First-principles data

Calculations on indium vanadate (InVO4) (space group Cmcm, No. 63) (+1.5% biaxial strain in the (100) plane) with r²SCAN yield a lattice parameter a of 5.687 Å, a unit-cell edge length b of 8.651 Å, a unit-cell edge length c of 6.744 Å, a mass per unit volume of 4.599 g/cc, an average nearest-neighbor distance of 1.778 Å and a min. O–1NN distance of 1.660 Å. In experiments on InVO4 (Cmcm), a = 5.758, b = 8.53, c = 6.587 Å (powder X-ray diffraction, on the paper's own axes). In experiments on unstrained InVO4 (phase not stated), the density is 4.61 g/cm³ (crystalline phase).

Calculations on MgTl2O2 (space group R-3m, No. 166) with DFT-LDA yield an E_form of -1.55 eV atom⁻¹.

Calculations on CdHg5Se2Te4 (space group Cm, No. 8) with r²SCAN yield a frequency of the lowest Γ-point optical mode (negative values denote imaginary frequencies) of 18.05 cm^-1.

With r²SCAN, we obtain for NiBi2 (space group C2/m, No. 12) (+0.8% uniaxial strain along [001]) a computed VBM–CBM gap of 0.00 eV.

Calculations on WNi2Al (space group P6_3/mmc, No. 194) with SevenNet-0 (machine-learned potential) yield an E_form of -0.18 eV atom⁻¹.

With HISS, we obtain for NaAg3HfSe4 (space group P-43m, No. 215) a computed VBM–CBM gap of 2.45 eV.

Calculations on Nb2VAlN2 (space group Imm2, No. 44) with v2-sregTM (remark: doubtful: the average over energy may be far from the value at the Fermi level itself, and can even change the other way) yield a D(E) averaged from about 0.2 eV below to about 0.2 eV above E_F of 0.606 states/eV per atom.

With WC, we obtain for Sr2La2Ag2SeS5 (space group Cm, No. 8) (remark: doubtful: it includes the strain energy of another functional's geometry) an E_form of -1.71 eV atom⁻¹.

With HSE, we obtain for MgLu2Ag (space group Fm-3m, No. 225) a computed VBM–CBM gap of 0.00 eV.

Calculations on GaTaO4 (space group Cmmm) with r²SCAN yield a frequency of the lowest Γ-point optical mode (negative values denote imaginary frequencies) of 89.96 cm^-1.

With GGA-PBEsol, we obtain for Zr2Ir3Ga2 (space group R-3m) a frequency of the lowest Γ-point optical mode (negative values denote imaginary frequencies) of 60.36 cm^-1.

With r²SCAN+D4, we obtain for K4SiCN4 (space group C2/m, No. 12) a computed VBM–CBM gap of 1.59 eV.